Calculated properties

With MACE-MPA-0 (machine-learned potential), we obtain for AlB$_{2}$InSb$_{4}$ (P$\bar{4}$m2) (superlattice, 1/1 stacking) (remark: doubtful: it relaxed to a cell whose proportions differ from the given one's by over 8%) a volume per atom of 24.7 Å^3/atom.
With PBEsol, we obtain for Au$_{2}$CuIn$_{3}$PdSn (Pmm2) (superlattice, 3/3 stacking) (remark: doubtful: it includes the strain energy of another functional's geometry) a formation enthalpy of -0.21 eV atom⁻¹.
With PBEsol, we obtain for CoOTeZn (P3m1) a density of states within about 0.4 eV of the Fermi energy of 0.741 states/eV per atom, an electron spin polarization in an energy window around E$_{F}$ of -76.55 % and a maximum atom-resolved spin moment of 2.160 μ_B.
Calculations on face-centered cubic Pd with PBE yield a volume per atom of 15.3 Å^3/atom. When it is measured, the volume is 14.75 Å³/atom (diffraction).
Calculations on HfZrTa2S8 (P2/m) with PBE+D3(BJ) yield a volume per atom of 19.8 Å^3/atom.
Calculations on InMgN$_{3}$Si (Cc) with PBEsol yield a volume per atom of 12.1 Å^3/atom.
With GFN1-xTB (tight binding), we obtain for MoS$_{4}$Ti (P$\bar{6}$m2) (remark: doubtful: it relaxed to a cell whose proportions differ from the given one's by over 8%) a volume per atom of 17.6 Å^3/atom.
Calculations on ZrTaCP (P4/mmm) with PBEsol yield a density of 9.160 g cm⁻³, an average nearest-neighbour interatomic distance of 2.412 Å, a lattice parameter a of 3.441 Å, a cell length c of 4.824 Å and an average distance d$_{avg}$ from P to the 6 nearest atoms of 2.426 Å.
Calculations on Cs2SnGeI4Br2 (Pmmm) (1 + 1 superlattice) with PBEsol yield a m$_{e}$* of 0.23 m_0.
With LDA, we obtain for a free-standing 2D crystal of PtSSe a calculated min. direct gap of 1.593 eV.
Calculations on MgInH3 (Pm-3m) with r²SCAN yield a calculated energy gap of 0.00 eV.
With PBEsol, we obtain for NaAgAuAs (Amm2) (1 + 1 superlattice) a density of states within about 0.4 eV of the Fermi energy of 0.145 states/eV per atom.
With LDA, we obtain for a free-standing 2D crystal of ordered Zr$_{0.5}$Ti$_{0.5}$Br (bilayer, 0° twist, Br atop Br) a calculated energy gap of 0.00 eV.
Calculations on Pt (Fm$\bar{3}$m) with WC (remark: doubtful) yield a density of states within about 0.4 eV of the Fermi energy of 1.510 states/eV per atom.
Calculations on Ge2SiCAs4O2 (P1) (2 + 2 superlattice) with PBEsol yield a hole effective mass (harmonic mean over directions) of 0.481 m_0.
With PBE, we obtain for perovskite BaO$_{3}$Sn (remark: doubtful) a hole effective mass (harmonic mean over directions) of 0.982 m_0.